At the DD-r²SCANH level, ZnCd3S4 (P-43m) shows a calculated band gap of 2.83 eV.
As measured, LiInTe2 (tetragonal, I-42d) at ambient pressure has a band gap of 1.5 eV (direct). At the WC level, LiInTe2 (P-3m1) (at 4 GPa) (remark: doubtful: the gap is so narrow that the bands may be crossed or inverted) shows a calculated band gap of 0.08 eV.
At the r²SCAN+D3(BJ) level, SOI<sub>2</sub> (P2<sub>1</sub>/m, no. 11) (lattice parameters set to SOBr<sub>2</sub> values) shows a calculated band gap of 1.05 eV.
In the lab, Sr2PbO4 (orthorhombic Pbam) shows a band gap of 1.75 eV (powder, 300 K, UV-Vis diffuse reflectance). According to r²SCAN, strontium orthoplumbate (I4/mmm, no. 139) has a calculated band gap of 1.83 eV.